Simulation summary

formula; symmetry; system; functional; remark; result; experiment
LiLa2NbO6; #14; -2.4% (001) biaxial strain; hybrid DFT (HSE06); -; theoretical band gap 5.25 eV; -
Ta3Nb2CrC6; #156; under uniaxial strain of -1.5% in the [1-100] direction; MS-PBEl; -; "DOS near EF (about ±0.4 eV) 0.309 states/eV per atom; spin polarization near the Fermi level -0.01 %; maximum local spin moment 2.215 μB"; -
Hg2Be2S3Te; #99; -; PBEsol+D3(BJ); doubtful: it includes the strain energy of another functional's geometry; ΔEf -0.27 eV per atom; -
C4H12Br2CuN20; #104; -; r2SCAN+D3(BJ); -; total magnetic moment per atom 0.03 Bohr magnetons per atom; -
Mn13Sn3; Pm-3m; -; PBEsol+DMFT; -; "largest persistent d-electron local moment in the paramagnet 3.543 μB; largest instantaneous d-shell magnetic moment 3.692 μB"; -
MnPd10; #12; -; MS-B86bl; -; total magnetic moment per atom 0.61 Bohr magnetons per atom; -
KNaTa2O6; #38; under 2.5 GPa; DFT-PBEsol; -; "a-axis lattice constant 7.906 Å; lattice parameter b 5.592 Å; c 5.592 Å; theoretical density 6.985 g/cc; average nearest-neighbor distance ⟨dNN⟩ 2.134 Å; shortest center-to-vertex distance in the O coordination polyhedron 1.960 Å"; -
Mg3Zn3Se5Te; #156; -; DFT-PBEsol; -; "reciprocal of the direction-averaged inverse hole effective mass 0.310 m0; median optical transition energy 5.253 eV"; -
Y4Zn3In; #166; -2% (11-20) biaxial strain; DFT-PBEsol; -; volume per atom 22.1 Å³ per atom; -
C6H5I2N; #19; -; HSE06+D3(BJ); doubtful; CBM effective mass 2.11 m0; -
krypton (Kr); #229; -; r2SCAN+D3(BJ); -; volume per atom 45.8 Å³ per atom; -
iridium monosilicide (IrSi); #14; -; PET-OMat-S (machine-learned potential); -; ΔEf -0.63 eV per atom; IrSi (Pnma): formation enthalpy = -127.6 kJ/mol (powder, high-temperature mixing calorimetry)
Ca2ZnO3; #71; -; MACE-MPA-0 (machine-learned potential); -; ΔEf -2.50 eV per atom; -
Pb5MgSe3Te3; P3m1; -4.5% biaxial strain in the (11-20) plane; DFT-PBEsol; -; volume per atom 27.9 Å³ per atom; -
MgHf2N; #166; initially R-3m; DFT (r2SCAN); -; ΔEf -0.98 eV per atom; -
Ti2InGa; P4/mmm; -; TPSS; -; theoretical band gap 0.00 eV; -
B19 VPt; -; under 10 GPa; DFT (r2SCAN); -; "a-axis lattice constant 4.331 Å; lattice parameter b 2.655 Å; c 4.718 Å; theoretical density 15.06 g/cc; average nearest-neighbor distance ⟨dNN⟩ 2.637 Å; shortest center-to-vertex distance in the V coordination polyhedron 2.637 Å"; VPt (Pmma): a = 4.42 Å (on the paper's own axes)
BaTiS4; #15; -1% (100) biaxial strain; hybrid DFT (HSE06); -; theoretical band gap 2.29 eV; -
BeHg3STe3; Pmm2; -; DFT (r2SCAN); -; ΔEf -0.23 eV per atom; -
UIrGa5; #123; -; DFT (LDA); -; volume per atom 17.0 Å³ per atom; volume = 17.96 Å³/atom (diffraction)
LuInCl6; #15; -; rev-vdW-DF2; doubtful; reciprocal of the direction-averaged inverse hole effective mass 1.397 m0; -
Sr2RuMnO6; #87; -; DFT-PBEsol; not the ground state; volume per atom 11.3 Å³ per atom; -
Zr2Se5S; Pm; -; GFN1-xTB (tight binding); -; lowest zone-center optical phonon frequency (negative if imaginary) 44.11 cm-1; -
Zr2FeRh; #65; -; MACE-MPA-0 (machine-learned potential); -; volume per atom 17.0 Å³ per atom; -